DFT results

Task: estimate the MACE-MPA-0 (machine-learned potential) result for ordered Sn0.5Ge0.5O2 [I-4, No. 82].
Answer: incompressibility 25 GPa

Q: What does PBEsol give for Ti2Sr2O5 [P4/mmm, No. 123]?
A: The incompressibility is 142 GPa.

Q: What does WC give for AgCaSe2 [P4/mmm, No. 123]?
A: The incompressibility is 65 GPa.

Q: What does PET-OMat-S (machine-learned potential) give for CsHg2InTe4 [I222]?
A: The incompressibility is 9 GPa.

Q: What does PET-MAD-S 1.6 (machine-learned potential) give for SnZr2 [I4/mmm, No. 139]?
A: The incompressibility is 95 GPa.

Task: estimate the PBEsol result for SnGe2 [C2221].
Answer: incompressibility 51 GPa

Q: What does r²SCAN give for RhMnTe [F-43m, No. 216]?
A: The incompressibility is 114 GPa.

Q: What does r²SCAN give for Sc3Mg5 [Cmmm, No. 65]?
A: The incompressibility is 49 GPa.

Q: What does GFN1-xTB (tight binding) give for Al4NP2As [P3m1, No. 156]?
A: The incompressibility is 71 GPa.

Q: What does SevenNet-0+D3(BJ) (machine-learned potential) give for Hf2ScLiO6 [R3, No. 146] (fixed LiScPb2O6 cell)?
A: The incompressibility is 96 GPa.

Task: estimate the rev-vdW-DF2 result for AlB2-type TaB2 (fixed MoB2 cell).
Answer: incompressibility 342 GPa
In experiments on TaB2 (AlB2-type hexagonal, P6/mmm), the bulk modulus is 336.3 GPa (powder, equation of state from high-pressure X-ray diffraction).

Q: What does PET-OMat-S (machine-learned potential) give for NaYbSe2 [P63/mmc]?
A: The incompressibility is 41 GPa.

Q: What does MACE-MPA-0 (machine-learned potential) give for CoSc2As [Amm2, No. 38]?
A: The incompressibility is 99 GPa.

Q: What does Stillinger-Weber (force field) give for Zn2SSe [P3m1]?
A: The incompressibility is 84 GPa.

Q: What does rVV10 give for Pt3TiS3Se5 [P3m1, No. 156]?
A: The incompressibility is 47 GPa.

Task: estimate the MACE-MPA-0 (machine-learned potential) result for Sn4Cu2Ni [R-3m, No. 166].
Answer: incompressibility 71 GPa